Simulation summary

PET-OMat-S (machine-learned potential) predicts that SrY₄Ag₅ (P4/mmm, tetragonal) (remark: without LO-TO splitting) has a top optical phonon of 143 cm-1.
SevenNet-l3i5 (machine-learned potential) gives CdHg₄Se₂Te₃ (I4̄m2, tetragonal) (remark: without LO-TO splitting) a top optical phonon of 143 cm-1.
MACE-MPA-0 (machine-learned potential) gives TaV2Ti2Si10 (I4/mmm) (remark: without LO-TO splitting) a top optical phonon of 384 cm-1.
GGA-PBEsol predicts that LuScSb (I4/mmm, tetragonal) (remark: without LO-TO splitting) has a top optical phonon of 253 cm-1.
PET-OMat-S (machine-learned potential) predicts that CoAgAl6 (R-3) (remark: without LO-TO splitting) has a top optical phonon of 373 cm-1.
SevenNet-0 (machine-learned potential) predicts that SrMnHgGa2 (P4/mmm) (remark: without LO-TO splitting) has a top optical phonon of 250 cm-1.
MACE-MPA-0 (machine-learned potential) predicts that MgCd₃TeSe₃ (R3m, rhombohedral) (remark: without LO-TO splitting) has a top optical phonon of 242 cm-1.
r2SCAN+D3(BJ) gives As2S2Se (R3m) (remark: without LO-TO splitting) a top optical phonon of 320 cm-1.
GGA-PBEsol gives CoNi₆Sb (P4/mmm, tetragonal) (remark: without LO-TO splitting) a top optical phonon of 277 cm-1.
MACE-MPA-0 (machine-learned potential) predicts that Ni₅Sn (C2/m, monoclinic) (remark: without LO-TO splitting) has a top optical phonon of 264 cm-1.
GGA-PBEsol gives Ca₂Pb₄Se₃S₃ (P2/m, monoclinic) (remark: without LO-TO splitting) a top optical phonon of 234 cm-1.
GGA-PBEsol predicts that Pb₃F₄Br₂ (P3̄m1, trigonal) (remark: without LO-TO splitting) has a top optical phonon of 296 cm-1.
rev-vdW-DF2 predicts that Ge₃SSe₅ (P31m, trigonal) (remark: without LO-TO splitting) has a top optical phonon of 301 cm-1.
SevenNet-0 (machine-learned potential) gives WCoNiCu (Pmmm, orthorhombic) (remark: doubtful: it relaxed to a cell whose proportions differ from the given one's by over 8%; without LO-TO splitting) a top optical phonon of 231 cm-1.
GGA-PBEsol predicts that ordered InP₀.₂₅Sb₀.₇₅ (I4̄2m, tetragonal) (remark: without LO-TO splitting) has a top optical phonon of 293 cm-1.
PET-MAD-S 1.6 (machine-learned potential) gives Hg₂ZnSSe₂ (Cmc2₁, orthorhombic) (remark: without LO-TO splitting) a top optical phonon of 297 cm-1.
Experiment gives MgTiO3 (R-3) a highest zone-centre phonon of 714 cm⁻¹ (powder, 293 K, Raman spectroscopy). SevenNet-0 (machine-learned potential) predicts that magnesium titanium trioxide (Cmcm, orthorhombic) (remark: without LO-TO splitting) has a top optical phonon of 666 cm-1.
rVV10 predicts that TiHfTaSe₆ (P3m1, trigonal) (remark: without LO-TO splitting) has a top optical phonon of 279 cm-1.
PET-OMat-S (machine-learned potential) predicts that PbHgSi₂P₄ (I4̄, tetragonal) (remark: doubtful: it relaxed to a cell whose proportions differ from the given one's by over 8%; without LO-TO splitting) has a top optical phonon of 454 cm-1.
PET-OMat-S (machine-learned potential) gives Pb4Zn3S7 (R3m) (remark: doubtful: it relaxed to a cell whose proportions differ from the given one's by over 8%; without LO-TO splitting) a top optical phonon of 272 cm-1.
PET-MAD-S 1.6 (machine-learned potential) gives CdSn3TeSe3 (Amm2) (remark: without LO-TO splitting) a top optical phonon of 157 cm-1.
GGA-PBEsol gives HfTi2Ga4 (Immm) (remark: without LO-TO splitting) a top optical phonon of 289 cm-1.
GGA-PBEsol gives Cr₁₃CoIr₂ (P4/mmm, tetragonal) (remark: doubtful; without LO-TO splitting) a top optical phonon of 343 cm-1.
MACE-MPA-0 (machine-learned potential) predicts that Cs₂Ca₂PAs (P4mm, tetragonal) (remark: without LO-TO splitting) has a top optical phonon of 220 cm-1.